Computed values

GGA-PBE run on ReMoO6 [P6/mmm], +2% biaxial strain in the (10-10) plane (remark: doubtful) finished: density of states within about 0.4 eV of the Fermi level = 0.237 states/eV per atom
LDA run on elpasolite Cs2LiLaCl6 [Fm-3m], +2.25% shear strain between [001] and [110] finished: mean electronic relative permittivity = 3.058, long-wavelength refractive index (mean over directions) = 1.749
r²SCAN run on Nb3ZrCN3 [Pm], +2.4% biaxial strain in the (001) plane, other dimensions held finished: theoretical band gap = 0.0 eV
GGA-PBE run on ScTiN2 [P4/mmm], P4/mmm order with 67% unlike pairs finished: lattice constant a = 3.094 Å, lattice constant c = 13.07 Å, density = 4.810 g/cm³, mean distance to the nearest neighbour = 2.179 Å
rSCAN run on Co2Ni [P-3m1] (remark: doubtful: it includes the strain energy of another functional's geometry) finished: formation energy = 0.0 eV/atom
PET-OMat-S (machine-learned potential) run on K2Te3 [Pnma], +1.2% shear strain between [010] and [001] finished: energy relative to the unstrained cell = 0.110 meV/atom, shear stress = 0.068 GPa
GGA-PBEsol run on wurtzite SiGe [P63mc] finished: formation energy = 0.0 eV/atom
r²SCAN run on InGaAlP3 [Cm] finished: hole mass (harmonic mean over directions) = 0.291 m_e
GGA-PBEsol run on Ti [R-3m] finished: volume = 17 Å³/atom; vs experiment: Ti (P63/mmc): volume = 17.66 Å³/atom (diffraction)
PBE+U run on Gd3ReC7 [Cmcm] finished: largest spin moment on one atom = 6.880 μB
GGA-PBEsol run on Li2Ni3Ga [R-3m] finished: bulk modulus = 107 GPa
PET-MAD-S 1.6 (machine-learned potential) run on TiVCo2Si2 [Pmn21], +1.5% biaxial strain in the (001) plane finished: volume = 12 Å³/atom
GGA-PBE run on wurtzite AlN [P63mc] finished: theoretical band gap = 4.1 eV; vs experiment: band gap = 6.2 eV (wurtzite, 298 K)
MS2 run on ZrTi2SnO8 [Imm2] finished: theoretical smallest direct gap = 2.217 eV
GGA-PBEsol run on Sr2NbPbO6 [P4/mmm] (remark: doubtful: it includes the strain energy of another functional's geometry) finished: formation energy = -2.3 eV/atom
GGA-PBEsol run on Ga4TeSeS2, sheet, +4% biaxial strain in its plane (remark: doubtful) finished: electron affinity = 4.8 eV
PET-OMat-S (machine-learned potential) run on TiPb2TaO6 [Pmm2] finished: volume = 13 Å³/atom
SevenNet-0 (machine-learned potential) run on RuNiSi4 [P4/mmm] finished: volume = 14 Å³/atom
PBE+D3(BJ) run on HgSnF6 [P4/mmm] finished: density of states within about 0.2 eV of the Fermi level = 0.114 states/eV per atom
PET-MAD-S 1.6 (machine-learned potential) run on ZrGeSb [P4/nmm], +4.5% shear strain between [100] and [001] finished: energy relative to the unstrained cell = 11.15 meV/atom, shear stress = 3.543 GPa
HSE03 run on BaAl2TiO6 [P21/m] finished: theoretical band gap = 2.8 eV
GGA-PBE run on CuInSe2, nanosheet, on the lattice of CuInTe2 finished: theoretical band gap = 0.6 eV
PBE+D3(BJ) run on In8TeS3Se4 [P3m1] (remark: without LO-TO splitting) finished: highest zone-center phonon frequency = 264 cm-1
WC run on Sn [Ia-3] finished: volume = 31 Å³/atom; vs experiment: Sn (I41/amd): volume = 27.05 Å³/atom (diffraction)